DFT results

monoclinic PaSr2Cs3S6 (space group No. 12); HSE; calculated band gap 3.45 eV
K2VPN4 (space group I-4); HSE; calculated band gap 2.50 eV
MgFe2O4 (space group C2/m); HSE; calculated band gap 3.53 eV
monoclinic MnCuO2 (space group No. 12); HSE; calculated band gap 1.91 eV
Ba7Ag(BO3)6 (space group P-1); HSE; calculated band gap 0.37 eV
monoclinic NaCo3H2As3O12 (space group No. 15); r²SCAN+U; calculated band gap 3.04 eV
C24H46Cl2P2Pd (space group P-1); HSE; calculated band gap 3.85 eV
trigonal Pr2GeBrCl (space group No. 156); HSE (remark: 4f levels left out); calculated band gap 0.45 eV
vacancy-ordered double perovskite cesium hexabromoplatinate (space group No. 225); HSE; calculated band gap 2.26 eV [expt.: optical gap = 1.88 eV (powder)]
orthorhombic BiAu5Pd6 (space group No. 71); HSE; calculated band gap 0.00 eV
Ag2GaAsSe4 (space group I-4); HSE; calculated band gap 1.44 eV
tetragonal IrCo2Fe (space group No. 123); r²SCAN; calculated band gap 0.00 eV
K2HgCl2F2 (space group Pbam); HSE; calculated band gap 3.91 eV
monoclinic Ga3RuY3 (space group No. 12); r²SCAN; calculated band gap 0.00 eV
monoclinic Pd2NbSe3 (space group No. 11); HSE; calculated band gap 0.00 eV
cubic HfCo2Si (space group No. 225); r²SCAN; calculated band gap 0.00 eV
monoclinic Cu2AgTeSe (space group No. 11); r²SCAN; calculated band gap 0.00 eV
B2O3 (space group P212121); r²SCAN; calculated band gap 8.94 eV [expt.: B2O3 (α, hexagonal, P3121): band gap = 9.0 eV]
monoclinic Tm2HoNa3S6 (space group No. 12); HSE (remark: 4f levels left out); calculated band gap 3.26 eV
orthorhombic Au3La4O4Cl (space group No. 38); HSE; calculated band gap 1.47 eV
LiTl2AuTe2 (space group Ibam); r²SCAN+rVV10; calculated band gap 0.60 eV
orthorhombic Zn2Br3Cl (space group No. 25); HSE; calculated band gap 4.32 eV
monoclinic NbRuNa2O6 (space group No. 14); HSE; calculated band gap 1.18 eV
trigonal RhSeF (space group No. 156); HSE; calculated band gap 1.74 eV
monoclinic Sn5Ga2La5 (space group No. 12); r²SCAN; calculated band gap 0.00 eV
rhombohedral Hg2LiCsBr6 (space group No. 148); HSE; calculated band gap 3.20 eV
tetragonal GaTlK2O4 (space group No. 82); HSE; calculated band gap 2.80 eV
tetragonal VNb4Ta5 (space group No. 123); r²SCAN; calculated band gap 0.00 eV
CsYP2Se5S2 (space group C2); HSE; calculated band gap 2.36 eV
monoclinic Sr2PtCmO6 (space group No. 14); r²SCAN; calculated band gap 0.00 eV
monoclinic C2H5ClN4 (space group No. 14); r²SCAN+rVV10; calculated band gap 4.48 eV
tetragonal TaCrCa2O6 (space group No. 87); HSE; calculated band gap 4.05 eV